Simulation summary

Cu2PtNi [Pmmm]; r²SCAN; compression modulus: 201 GPa
Na2ZnSnCl6 [R3], in the Na2CdSnCl6 lattice; r2SCANh; computed electronic band gap: 3.89 eV
SmSb2O4Br [P4/mmm]; PBEsol; polycrystalline transverse sound velocity: 2.518 km s⁻¹; Debye characteristic temperature from elastic data: 329.2 K
Sr2IrGa [R3m]; PBEsol; bulk resistivity at room temperature: 32.7 micro-ohm cm
ordered Ga0.25Al0.75N [P3m1], uniaxial [0001] strain of -0.75%; HSE06; computed min. direct gap: 4.802 eV [experiment: Ga0.25Al0.75N (alloy, wurtzite, P63mc): band gap = 5.25 eV (film, 300 K, deep-UV photoluminescence)]
Si2CGe [P-4m2], uniaxial [100] strain of -1%; GFN1-xTB (tight binding); elastic strain energy: 1.093 meV atom⁻¹; uniaxial stress σ (positive in tension): -2.059 GPa
V5Zn [Cmmm]; r²SCAN; DOS near EF (about ±0.2 eV): 1.018 states/eV per atom
beta-tellurium trioxide, uniaxial [0001] strain of +0.8%; r²SCAN (remark: doubtful: two programs disagree under PBEsol); computed min. direct gap: 1.907 eV
Sc2InAlN4 [R-3m]; r²SCAN; electron effective mass m*: 0.55 m₀
TiPtSi [F-43m]; GAM; formation energy: -0.56 eV per atom
MgPd3Ni2 [P-3m1]; r²SCAN; DOS near EF (about ±0.2 eV): 0.756 states/eV per atom; spin polarization near the Fermi level: -72.84 %; largest local spin magnetic moment μ_spin: 0.983 μ_B
SnPb3F4Br4 [Cm]; optB88-vdW (remark: doubtful: the cells may differ in a second way, such as a distortion that only some of them made, so their differences needn't come from the stated change); mean atomic volume: 28.1 Å³/atom
HfPt2Se5Te [Cm]; rVV10; formation energy: -0.55 eV per atom
GaPd2Cu [Fm-3m]; PBEsol; lowest optical phonon frequency at Γ (imaginary shown as negative): 143.9 1/cm
MgZnHgO3 [P2/m], +2% uniaxial strain along [001], other dimensions held; PBEsol (remark: doubtful); static relative permittivity: 17.7
InGa3N4 [Pmm2]; GFN1-xTB (tight binding); mean atomic volume: 13.8 Å³/atom